Computed values

With r2SCAN+U+rVV10, we obtain for Ni3Si4O12 in No. 2 a formation energy from the elements of -2.32 eV atom⁻¹.

With r2SCAN, we obtain for TiGe3N5 in No. 156 a formation energy from the elements of -0.49 eV atom⁻¹.

Calculations on CsGeI3 in No. 19 with HSE06 yield a calculated direct gap E_g^dir of 3.46 eV. Experimentally, CsGeI3 (R3m) has a band gap of 1.51 eV (20 K, band-edge photoluminescence peak).

With r2SCAN+rVV10, we obtain for NbSe in P21/m an average volume per atom of 20.9 Å3/atom.

Calculations on MgTa2O4 in No. 6 (treated as non-magnetic) with r2SCAN yield a density of 8.97 g/cm³ and a cohesive energy of 6.65 eV atom⁻¹.

Calculations on Li2InAlTe4 in I-4 with r2SCAN+rVV10 yield a net magnetic moment μ of 0.00 μB per atom.

With AMSET (on r2SCAN's bands), we obtain for ordered In0.25Ga0.75N in No. 8 an electron mobility in the cell of 1913.4 cm2/V·s and a hole mobility in the cell of 84.2 cm2/V·s.

Calculations on Sc2AlN3 in No. 31 with r2SCAN yield a density of 3.98 g/cm³, a formation energy with respect to competing phases of 56 meV atom⁻¹ and a cohesive energy of 6.28 eV atom⁻¹.

Calculations on a (001)-oriented surface of Cr3Mn2 in No. 139 with r2SCAN+rVV10 yield a specific surface energy of 2.45 J m⁻².

With r2SCAN+rVV10, we obtain for RuWO4N in Cmmm a net magnetic moment μ of 0.00 μB per atom.

Calculations on the (102) surface of Li15Mn4O(PO4)3P4 in P-42m with r2SCAN (remark: perhaps lowered by a distortion) yield a specific surface energy of 0.97 J m⁻².

With r2SCAN, we obtain for NbBe12 in No. 63 an average volume per atom of 8.7 Å3/atom.

With r2SCAN, we obtain for Sc2VN3 in P-3m1 a formation energy from the elements of -1.87 eV atom⁻¹.

Calculations on Cs4AgAu3 in No. 229 with r2SCAN yield a shear modulus μ of 7 GPa and a modulus of elasticity of 18 GPa.

With r2SCAN+rVV10, we obtain for Ag2ZnPtS4 in No. 1 an average volume per atom of 18.6 Å3/atom.

With HSE06, we obtain for MgGa2SiAs4 in No. 111 a calculated electronic band gap of 1.12 eV.